Simulation summary

Task: estimate the HSE06 result for Ba3MgCd2O6 in C2, no. 5.
Answer: average volume per atom 19 Å³ per atom

Task: estimate the HISS result for LuScIn4S8 in C2/m, no. 12 (biaxially strained by -3% in the (010) plane).
Answer: average volume per atom 23 Å³ per atom

In the lab, TiC (Fm-3m) shows a volume of 10.13 Å³/atom (diffraction).
Task: estimate the PET-OMat-S (machine-learned potential) result for rock salt titanium carbide in Fm-3m, no. 225.
Answer: average volume per atom 10 Å³ per atom

Task: estimate the HSE06 result for LuO3 in Cmcm (+1% biaxial strain in the (001) plane).
Answer: average volume per atom 12 Å³ per atom

Task: estimate the PBEsol result for W2Ni6MgZn3 in I4mm, no. 107.
Answer: average volume per atom 12 Å³ per atom

Task: estimate the r2SCAN+rVV10+SOC result for Cs2HgGeSe4 in I-42m (-3.6% uniaxial strain along [110]).
Answer: average volume per atom 32 Å³ per atom

As measured, Mg3La (Fm-3m) has a volume of 26.29 Å³/atom (diffraction).
Task: estimate the HSE06 result for Mg3La in P6_3/mmc, no. 194.
Answer: average volume per atom 28 Å³ per atom

Task: estimate the PBEsol result for CaNi4S8 in R-3m, no. 166.
Answer: average volume per atom 19 Å³ per atom